DFT results

[PBE+D3(BJ)] 1T-platinum diselenide: a-axis length = 3.773 angstrom, lattice constant c = 4.813 angstrom, volumetric mass density = 9.883 g cm⁻³, average nearest-neighbor distance ⟨d_NN⟩ = 2.526 angstrom, mean interlayer distance = 4.813 angstrom [observed: a = 3.73, c = 5.07 Å (CdI2 type, X-ray diffraction), density = 9.53 g/cm³]
[DFT-PBEsol] Al2PAs (R3m), Bi substituting for As, 1 in 13: a-axis length = 3.960 angstrom, lattice constant c = 19.42 angstrom, avg. dopant–NN distance (4 neighbors) = 2.639 angstrom, relative change in mean atomic volume = 1.233 %
[DFT-PBEsol] alpha-Si3N4 (P31c), O substituting for N (site 4 of 4), 1 in 16: a-axis length = 7.823 angstrom, lattice constant c = 5.652 angstrom, avg. dopant–NN distance (3 neighbors) = 1.810 angstrom, relative change in mean atomic volume = 0.761 %
[DFT-PBEsol] HfSSe, freestanding sheet: a-axis length = 3.655 angstrom, cell length b = 18.95 angstrom, thickness excluding van der Waals radii = 3.260 angstrom
[DFT-PBE] CoPd (Fd-3m): a-axis length = 7.544 angstrom, volumetric mass density = 10.23 g cm⁻³, average nearest-neighbor distance ⟨d_NN⟩ = 2.667 angstrom, minimum distance between any two atoms = 2.667 angstrom
[DFT-PBE] In2GaAlO6 (R3), Sn substituting for Ga, 1 in 4: a-axis length = 5.314 angstrom, lattice constant c = 13.91 angstrom, avg. dopant–NN distance (6 neighbors) = 2.115 angstrom, relative change in mean atomic volume = 2.749 %
[DFT-PBEsol] ordered Sc₀.₅In₀.₅N (R3̄m), +1.6% biaxial strain in the (0001) plane ({111} of the parent cubic lattice): a-axis length = 3.300 angstrom, lattice constant c = 15.41 angstrom
[r2SCAN+rVV10] ordered GeS₀.₂₅Se₀.₇₅ (Pm): a-axis length = 4.520 angstrom, cell length b = 3.755 angstrom, lattice constant c = 10.87 angstrom, β (conventional cell) = 90.32 deg
[DFT-PBEsol] lithium iron(III) oxide (R3̄m): a-axis length = 2.797 angstrom, lattice constant c = 14.03 angstrom, volumetric mass density = 4.968 g cm⁻³, average nearest-neighbor distance ⟨d_NN⟩ = 1.959 angstrom, minimum distance between any two atoms = 1.921 angstrom [observed: LiFeO2 (cubic, Fm-3m): density = 4.368 g/cm³ (single crystal)]
[DFT-PBEsol] GeSi7 (Pm): a-axis length = 7.742 angstrom, cell length b = 3.872 angstrom, lattice constant c = 10.91 angstrom, β (conventional cell) = 90.00 deg
[DFT-PBE] zinc blende indium nitride, tin substitutional on indium, sublattice concentration 1/16: a-axis length = 5.058 angstrom, avg. dopant–NN distance (4 neighbors) = 2.123 angstrom, relative change in mean atomic volume = 0.325 %
[DFT-PBEsol] Be₃CdO₄ (Pm), indium substitutional on cadmium, sublattice concentration 1/4: a-axis length = 4.553 angstrom, cell length b = 2.826 angstrom, lattice constant c = 5.955 angstrom, avg. dopant–NN distance (4 neighbors) = 2.176 angstrom, relative change in mean atomic volume = 1.127 %
[DFT-PBE] pyrite-type gold diantimonide, lead substitutional on antimony, sublattice concentration 1/16: a-axis length = 6.790 angstrom, avg. dopant–NN distance (4 neighbors) = 2.934 angstrom, relative change in mean atomic volume = 0.579 %
[DFT-PBE] MgZnO2 (R-3m), N substituting for O (next to 3 Mg and 3 Zn), 1 in 16: a-axis length = 3.038 angstrom, lattice constant c = 29.82 angstrom, avg. dopant–NN distance (6 neighbors) = 2.136 angstrom, relative change in mean atomic volume = 0.389 %
[DFT-PBEsol] Cd2HgS3 (P3m1), P substituting for S (site 3 of 6), 1 in 18: a-axis length = 4.133 angstrom, lattice constant c = 20.30 angstrom, avg. dopant–NN distance (4 neighbors) = 2.469 angstrom, relative change in mean atomic volume = -0.067 %
[DFT-PBE] CoPtPdNi (Pmmm), Al substituting for Ni, 25% Al: a-axis length = 3.613 angstrom, cell length b = 3.849 angstrom, lattice constant c = 3.893 angstrom, avg. dopant–NN distance (12 neighbors) = 2.695 angstrom, relative change in mean atomic volume = 1.031 %
[DFT-PBE] ordered Ge₁.₅Si₁.₅N₄ (R3), gallium substitutional on silicon, sublattice concentration 1/6: a-axis length = 9.530 angstrom, lattice constant c = 5.836 angstrom, avg. dopant–NN distance (4 neighbors) = 1.942 angstrom, relative change in mean atomic volume = 2.211 %
[DFT-PBE] In₂AlP₂As (P3m1): a-axis length = 4.150 angstrom, lattice constant c = 10.19 angstrom
[PBE+D3(BJ)] Hf₃S₄Se₂ (Cm): a-axis length = 13.35 angstrom, cell length b = 3.639 angstrom, lattice constant c = 8.614 angstrom, volumetric mass density = 6.749 g cm⁻³, average nearest-neighbor distance ⟨d_NN⟩ = 2.558 angstrom, β (conventional cell) = 104.9 deg
[DFT (r2SCAN)] In5P2AsSb2 (Cm): a-axis length = 7.600 angstrom, cell length b = 4.388 angstrom, lattice constant c = 18.15 angstrom
[DFT-PBEsol] Mg3ZnS4 (P-6m2), Al substituting for Zn, 1 in 4: a-axis length = 4.249 angstrom, lattice constant c = 10.50 angstrom, avg. dopant–NN distance (5 neighbors) = 2.443 angstrom, relative change in mean atomic volume = 0.689 %
[DFT-PBE] Rb₂MnS₂ (Ibam): a-axis length = 7.136 angstrom, cell length b = 13.29 angstrom, lattice constant c = 6.422 angstrom [observed: a = 7.119, b = 13.14, c = 6.295 Å (diffraction, on the paper's own axes)]
[DFT-PBEsol] BaAl₄ (I4/mmm), silicon substitutional on aluminum (4-fold site), 5% Si doping: a-axis length = 4.531 angstrom, lattice constant c = 11.10 angstrom, avg. dopant–NN distance (4 neighbors) = 2.620 angstrom, relative change in mean atomic volume = -0.581 %
[DFT-PBEsol] AlCu, (10-10) film, about 7 Å thick ({211} on the underlying cubic axes): a-axis length = 2.743 angstrom, cell length b = 12.19 angstrom, average nearest-neighbor distance ⟨d_NN⟩ = 2.474 angstrom, thickness excluding van der Waals radii = 6.230 angstrom